First-principles data

Formula  Space group  System  Method  Remark  Theoretical Eg [eV]  expt.
InAuO  P-42m  -  hybrid DFT (HSE06)  -  0.00  -
Ba2YNbO6  Fm-3m  on the lattice of Ba2ScNbO6  r²SCAN0  -  5.71  unstrained Ba2YNbO6 (Fm-3m): band gap 3.8 eV (powder, diffuse reflectance)
Sc2Mn2N3Cl3  P-6m2  -  RPBE  -  0.00  -
MoW3  P2/m  -  DFT (PBEsol)  -  0.00  -
Ba2HfReO6  P4/mmm  +1.12% shear strain between [110] and [001]  SCAN  -  0.00  -
SnSe (tin selenide)  -  two-dimensional (2D) nanosheet, lattice fixed to that of GeSe  hybrid DFT (HSE06)  -  1.43  -
SnTi2O6  C222  -  PBE0  -  5.81  -
ordered CaS0.5Se0.5  P-6m2  -  DFT (PBEsol)  -  2.47  -
Al3InN4  Amm2  Imm2 order  SCAN  -  2.40  -
In3AlN4  Cm  +0.75% biaxial strain in the (001) plane  DFT (PBEsol)  -  0.38  -
paraelectric lithium niobate  R-3c  -  GLLB-SC  -  4.94  LiNbO3 (R3c): band gap 4.0 eV (approximate)
HfTi4Nb2N7  R3m  lattice fixed to that of HfTi4V2N7  DFT (r2SCAN)  -  0.00  -
LaHfNO2  Pmma  -  DFT (PBE)  -  1.39  LaHfNO2 (Pnma): band gap 3.35 eV
ordered Sn0.1Si0.9  I-4m2  ε_[001] = -1%, uniaxial  DFT (PBE)  -  0.21  -
Cd2HgZnSe4  Cm  ε_biax = +2% in the (001) plane  DFT (PBE)  doubtful: the gap is so narrow that the bands may be crossed or inverted  0.07  -
Sr2TiSnO6  P4/mmm  -  PBE+U  -  2.37  -